Formula  Space group  Functional  Mean atomic volume [Å³/atom]  expt.
Sc16O15  R-3m  r2SCAN+rVV10  11  -
orthorhombic Pb2PtO4  Pbam  r2SCAN+rVV10  16  volume = 16.30 Å³/atom (diffraction)
tetragonal Ti5Bi4  I4/m  r2SCAN  24  -
rhombohedral Ba2CdB6O12  R-3  r2SCAN  12  -
Lu8Y7MnO24  C2/m  r2SCAN0  14  -
chalcopyrite BeSiAs2  I-42d  rev-vdW-DF2  19  -
BiWO4  Cmcm  r2SCAN+rVV10  13  -
tetragonal CaMg4Pd2  P42/mnm  r2SCAN  21  -
triclinic MoBrCl3  P-1  r2SCAN+U+rVV10  26  -
orthorhombic NaLi6Au5  Immm  r2SCAN  16  -
rhombohedral RbPdCd3  R-3m  r2SCAN+rVV10  28  -
triclinic Sn2Se5  P1  r2SCAN+rVV10  27  -
rhombohedral SrLa3Pt8  R3m  r2SCAN  20  -
orthorhombic Ga3SiCN3  Pmn21  r2SCAN  11  -
orthorhombic Zr2CdIn3  Cmmm  r2SCAN  22  -
orthorhombic V3Mo2B6  Cmmm  r2SCAN  9  -
tetragonal PbZrO4  I41/a  r2SCAN  12  -
Bi4MnFe3O12  P1  r2SCAN  12  -
orthorhombic Sr3Zr2O7  Ccce  r2SCAN+rVV10  15  -
rhombohedral Ni2ScSbO6  R3  r2SCAN+U+rVV10  11  -
hexagonal tungsten silicide  -  r2SCAN  13  WSi2 (I4/mmm): volume = 13.48 Å³/atom (diffraction)
LaNiAu2  Cmcm  r2SCAN  20  -
Ca4Bi6O13  Amm2  r2SCAN  16  -
monoclinic AgW2SbO8  C2/m  r2SCAN+rVV10  13  -